[PBE] HfNbCo2Si2 [Pmc2_1, no. 26]: ΔHf = -0.80 eV atom⁻¹
[PBE+D3] Cs2SnBrI5 [I4mm, no. 107], +2.4% biaxial strain in the (001) plane, other dimensions held: theoretical VBM–CBM gap = 0.15 eV; vs experimental value: Cs2SnBrI5 (alloy, Fm-3m): band gap 1.38 eV (film, optical absorption edge)
[SevenNet-0 (machine-learned potential)] aluminum niobate (AlNbO4) [P-4m2, no. 115]: volume = 10.1 A^3/atom
[PBEsol] Zr2VC [P6_3/mmc, no. 194]: magnetization M = 0.28 μB/atom
[non-SCC DFTB (tight binding)] 4H-SiC [P63mc], started as P63mc: volume = 10.5 A^3/atom; vs experimental value: SiC (24-layer polytype, R3m): volume 10.37 Å³/atom (diffraction)
[PBE] germanium nitride (Ge3N4) [I-43d, no. 220] (remark: doubtful: it includes the strain energy of another functional's geometry): ΔHf = 0.00 eV atom⁻¹; vs experimental value: Ge3N4 (phase not stated): formation enthalpy -15.1 kcal/mol (298 K)
[LDA (VWN)] KCuInS3 [Imm2, no. 44]: theoretical VBM–CBM gap = 0.00 eV
[PBE] In2AlGaSb4 [R3m, no. 160]: lattice parameter along the a axis = 4.545 Å, c lattice constant = 44.61 Å, D_calc = 5.077 g/cc, average nearest-neighbour interatomic distance = 2.740 Å
[PBE+D3(BJ)] Zr2S2TeSe [P3m1, no. 156]: volume = 24.1 A^3/atom
[GW (G0W0@PBE)] B20 osmium monosilicide, +2% biaxial strain in the (111) plane, other dimensions held: theoretical minimum direct energy gap = 0.892 eV; vs experimental value: unstrained OsSi (cubic FeSi type, P213): band gap 0.34 eV (300 K)
[PBEsol] LiPbSn [P63/mmc]: volume = 25.6 A^3/atom
[SevenNet-0 (machine-learned potential)] CuInSn2O6 [Amm2, no. 38]: ΔHf = -1.11 eV atom⁻¹
[r2SCAN+D3(BJ)] NaEuGa6 [P4/mmm, no. 123]: volume = 18.9 A^3/atom
[r²SCAN] Fe2Se3O9 [P63/m], +3% uniaxial strain along [0001], other dimensions held (remark: not the ground state): effective mass of electrons = 1.91 mₑ
[MACE-MPA-0 (machine-learned potential)] Pb2ZrSnO6 [Amm2, no. 38], +2% biaxial strain in the (001) plane: volume = 15.1 A^3/atom
[PBEsol] ScNbInC [P-6m2, no. 187]: density of states within about 0.2 eV of the Fermi energy = 0.383 states/eV per atom
[PET-OMat-S (machine-learned potential)] Zr2TiC [P63/mmc], +0.8% biaxial strain in the (0001) plane: volume = 17.7 A^3/atom
[CHGNet 0.3.0+D3(BJ) (machine-learned potential)] InSe [R3m], +1.5% biaxial strain in the (0001) plane: energy relative to the unstrained structure = 1.535 meV/atom, avg. in-plane stress (+ = tension) = 0.474 GPa
[PBEsol] TaNb2W3 [P1, no. 1]: theoretical VBM–CBM gap = 0.00 eV
[rev-vdW-DF2] GeSc4Te7 [P-3m1, no. 164]: theoretical VBM–CBM gap = 0.39 eV
[GLLB-SC] α-germanium telluride [R3m, no. 160]: theoretical VBM–CBM gap = 0.98 eV; vs experimental value: optical gap 0.8 eV (crystalline, approximate absorption edge, probably Burstein-shifted above the true gap)
[SevenNet-0 (machine-learned potential)] CuZn2O3 [Cm, no. 8]: frequency of the lowest Γ-point optical mode (negative values denote imaginary frequencies) = 55.07 cm^-1
[PBEsol] zinc-blende hafnium carbide [F-43m, no. 216], at 12 GPa (remark: doubtful: the gap is so narrow that the bands may be inverted): orientationally averaged effective hole mass (harmonic average) = 1.610 mₑ
[PBE+SOC] lead metaantimonate (PbSb2O6) [P-31m, no. 162]: theoretical VBM–CBM gap = 1.91 eV; vs experimental value: band gap 3.54 eV (powder, UV-vis diffuse reflectance)
[PBEsol] In3GaAsSb3 [Cm], -0.75% uniaxial strain along [100]: energy relative to the unstrained structure = 0.434 meV/atom, uniaxial normal stress (compression negative) = -0.568 GPa
[rSCAN] ruthenium (Ru), +2.25% biaxial strain in the (10-10) plane: volume = 13.9 A^3/atom; vs experimental value: unstrained Ru (P63/mmc): volume 13.55 Å³/atom (diffraction)
[PBE] MnPtNi6 [P4/mmm, no. 123], at 10 GPa: volumetric strain = -4.796 %
[PBEsol] LaPdCu4 [R3m, no. 160], at 9 GPa: volumetric strain = -6.511 %
[revPBE+D3(BJ)] Ga4AlP5 [Imm2, no. 44] (remark: doubtful): effective mass of electrons = 0.35 mₑ
[PBE] cubic perovskite GeTiO3: Poisson's ratio (Voigt–Reuss–Hill average) = 0.302, longitudinal sound speed in the polycrystalline material = 7.814 km/s, S-wave velocity of the polycrystalline material = 4.158 km/s, Debye temperature (elastic) = 609.2 K
[MACE-MPA-0 (machine-learned potential)] BaSrNb2O6 [P4/mmm], -0.75% biaxial strain in the (001) plane: volume = 13.8 A^3/atom
[PBEsol] B2 IrAl, at 1.5 GPa: ⟨vF⟩ = 4.669 10⁵ m/s